rutile SnO2 in P42/mnm by PET-MAD-S 1.6 (machine-learned potential) → lowest zone-center optical phonon frequency (negative if imaginary) 115.7 1/cm
BaPbSn2F8, sheet, +3% biaxial strain in its plane by PBE+D3(BJ) → electron affinity χ 1.67 eV
LiCdCrF6 in P-31c by PBE+U → maximum atom-resolved spin moment 2.910 μ_B
CuTe in P6_3/mmc by r2SCAN+D3(BJ) → volume 20.0 Å³ per atom; vs observed: CuTe (Pmmn): volume 22.45 Å³/atom (diffraction)
PbCaFeNbO6 in F-43m by MACE-MPA-0 (machine-learned potential) → volume 12.9 Å³ per atom
Ba2TiSnO6 in Pmm2 by GGA-PBE → volume 14.0 Å³ per atom
In6Se7 in P2_1/m by PET-OMAD-S (machine-learned potential) → K0 37 GPa
ScBN2 in R3m by GGA-PBEsol → lowest zone-center optical phonon frequency (negative if imaginary) 165.0 1/cm, ⟨ε∞⟩ 7.865, direction-averaged n(0) 2.804, ne − no -0.055
ordered Ba0.5Ca0.5Mg2As2 in P2/m by PET-OMAD-S (machine-learned potential) → formation energy from the elements -0.93 eV per atom
NaCl-type CaTe, +2% [001] uniaxial strain by r²SCAN → strain energy 3.142 meV per atom, longitudinal stress in uniaxial tension (+) or compression (−) 1.527 GPa
CsSnClI2 in Pmmm, -1.5% [010] uniaxial strain by PBE+D3(BJ) → conduction-band effective mass 0.83 m_e
FeMnSSe in R3m, +1.2% biaxial strain in the (10-10) plane by GGA-PBEsol → a-axis length 3.464 Å, unit cell dimension c 16.62 Å, D_calc 6.326 g/cc, mean nearest-neighbour distance 2.337 Å, shortest Mn–neighbor distance in the first coordination shell 2.401 Å, first-shell Mn bond distance (max.) 2.611 Å
NbTa3 in P4/mmm by SevenNet-0 (machine-learned potential) → elastic modulus C44 6.25 GPa, Poisson's ratio (Voigt–Reuss–Hill average) 0.473, polycrystalline longitudinal sound velocity 3.778 km s⁻¹, vt (polycrystal) 0.856 km s⁻¹, θD from elastic constants 110.5 K; vs observed: Nb0.25Ta0.75 (alloy, Im-3m): Debye temperature 260 K
ordered Ga0.5Al0.5N in P3m1, under biaxial strain of -1.5% in the (0001) plane by revPBE+D3(BJ) → directional harmonic mean hole mass ⟨1/mh*⟩⁻¹ 0.679 m_e
Y2SnSiO7 in Cm by GGA-PBE → calculated minimum direct band gap 4.000 eV
ordered Ge0.2Si0.8C in I-4m2 by GGA-PBEsol (remark: doubtful) → conduction-band effective mass 0.30 m_e
ordered W0.5Mo0.5Te2 in P2_1/m by LDA → density of states within about 0.4 eV of the Fermi energy 0.341 states/eV per atom
ordered MoS0.25Se1.25Te0.5 in Pm, uniaxial strain ∥ [010]: -2.25%, transverse dimensions constant by PBE+D3(BJ) → directional harmonic mean hole mass ⟨1/mh*⟩⁻¹ 1.332 m_e, strain energy 6.408 meV per atom, longitudinal stress in uniaxial tension (+) or compression (−) -4.395 GPa
Ta4NiAl11 in C222, ε_biax = +2% in the (001) plane, all other strains zero by GGA-PBE → density of states within about 0.4 eV of the Fermi energy 0.379 states/eV per atom
MgZrO3 in P4mm by vdW-DF → calculated band gap 2.55 eV
ordered Zn0.5Cd0.5Ge0.5Si0.5O3 in R3 by r²SCAN → a-axis length 4.953 Å, unit cell dimension c 14.42 Å, D_calc 6.091 g/cc, mean nearest-neighbour distance 1.866 Å
SnSe, nanosheet by HSE → calculated band gap 1.16 eV
K6RhCrF12 in R-3m by LDA → calculated band gap 1.48 eV
Rb4PtPd in R-3m by GGA-PBE → conduction-band effective mass 0.43 m_e